Calculated properties

Calculations on NiZrTi2 [P4/mmm] with HSE06 yield a density of states within about 0.2 eV of the Fermi energy of 0.679 states/eV per atom, a mean Fermi speed of 3.288 10⁵ m/s, a VRH shear modulus G of 57.95 GPa, an E_VRH of 151.1 GPa, a second-order elastic constant C11 of 226.3 GPa and a second-order elastic constant C12 of 79.08 GPa.
Calculations on CuNa2SbS4 [I-42m] with HSE06 yield a theoretical E_g^dir of 1.989 eV.
Calculations on W3P2N [R32] with PBEsol yield a mean atomic volume of 13.0 Å³/atom.
With PBEsol, we obtain for rhombohedral BaTiO3 [R3m] (at 4 GPa) a unit-cell parameter a of 5.585 Å, a c-axis lattice parameter of 6.849 Å, a crystallographic density D_x of 6.278 g/cm3, a mean nearest-neighbour distance of 2.073 Å, a minimum distance from Ba to its nearest neighbors of 2.751 Å and a distance from barium to the furthest atom in its first coordination sphere of 2.840 Å. Experiment gives BaTiO3 (R3m) at ambient pressure a = 5.655, c = 6.953 Å (diffraction). Experiment gives BaTiO3 (tetragonal, P4mm) at ambient pressure a density of 6.08 g/cm³ (293 K).
Calculations on OsNbLiSi [F-43m] with N12 yield a theoretical electronic band gap of 0.22 eV.
With OFR2, we obtain for Pt2TaSSe5 [P3m1] a density of states within about 0.2 eV of the Fermi energy of 0.256 states/eV per atom.
With SevenNet-0 (machine-learned potential), we obtain for GaIn3P3As [Amm2] (+3% biaxial strain in the (001) plane) (remark: without LO-TO splitting) a maximum zone-center phonon frequency (no LO-TO splitting) of 306 cm⁻¹.
Calculations on WNbSiC3 [P3m1] with RPA@r2SCAN yield a formation energy from the elements of 0.27 eV/atom.